DFT results

compound & symmetry & case & functional & remark & result & measured \\
\hline
RhSn$_{2}$ & I4/mcm, No. 140 & - & optB86b-vdW & - & enthalpy of formation -0.40 eV per atom & - \\
Pr$_{2}$Te$_{4}$O$_{11}$ & C2/c, No. 15 & geometry optimized with r2SCAN & an optimally tuned hybrid & 4f levels left out & theoretical bandgap energy 5.28 eV & - \\
Sr(NO$_{3}$)$_{2}$ (strontium dinitrate) & Pa$\bar{3}$, No. 205 & - & PBEsol & - & bulk modulus 35 GPa & bulk modulus 33.7 GPa (at 293 K) \\
α-bismuth sesquioxide & - & - & r²SCAN0 & - & Θ$_{D}$ 230 K & Debye temperature 316 K (α) \\
CdCl2-type iron dichloride & - & - & HSEsol & in its own antiferromagnetic order & magnetization M 0.00 μB/atom & saturation moment per atom 1.467 μB (single crystal, in a saturating field, 4.2 K, saturation magnetisation above the metamagnetic transition) \\
C15 HfZn$_{2}$ & - & - & HSE06 & - & magnetization M 0.41 μB/atom & - \\
β-AgI & P63mc & - & vdW-DF3-opt2 & - & bulk modulus 31 GPa & bulk modulus 24 GPa (295 K) \\
ZrAu$_{2}$ & I4/mmm, No. 139 & - & r²SCAN & - & μ$_{spin}$(Zr) 0.18 μB & - \\
CuNb$_{3}$O$_{8}$ & P2$_{1}$/c, No. 14 & - & rVV10 & - & lattice constant a 7.610 Å; unit cell dimension b 5.118 Å; unit-cell parameter c 15.444 Å; β 107.10 degrees & a = 7.536 Å (powder X-ray diffraction, on the paper's own axes) \\
wolframite indium orthotantalate & P2/c, No. 13 & - & SCAN & - & enthalpy of formation -2.61 eV per atom & - \\
cubic boron monophosphide & - & - & r²SCAN+D3 & - & elastic stiffness coefficient c$_{33}$ 367 GPa; elastic stiffness coefficient c$_{44}$ 202 GPa; elastic stiffness coefficient c$_{66}$ 202 GPa & C44 160 GPa (zincblende, 298 K, Brillouin scattering) \\
Ba$_{6}$Al$_{4}$(B$_{6}$O$_{13}$)(B$_{6}$O$_{14}$)(BO$_{3}$)$_{2}$ & P$\bar{1}$, No. 2 & geometry optimized with r2SCAN & HISS & - & theoretical smallest direct gap 7.17 eV & - \\
distorted inverse spinel lithium copper vanadate & - & - & r²SCAN & in its own antiferromagnetic order & magnetization M 0.00 μB/atom & saturation moment per atom 0.1643 μB (single crystal, in a saturating field, along c, 1.3 K, pulsed-field magnetisation) \\
TiMn2 & P63/mmc & - & BEEF-vdW & - & enthalpy of formation -0.25 eV per atom & formation enthalpy -86.75 kJ/mol (298 K, drop calorimetry) \\
ThSi2-type barium digermanide & I4$_{1}$/amd, No. 141 & - & optB86b-vdW & - & mean atomic volume 27.8 Å^3/atom & volume 27.76 Å³/atom (diffraction) \\
Mg2Cu & Fddd & - & B3LYP & - & enthalpy of formation -0.18 eV per atom & formation enthalpy -26.4 kJ/mol, or -0.09121 eV/atom (powder, solution calorimetry in liquid tin) \\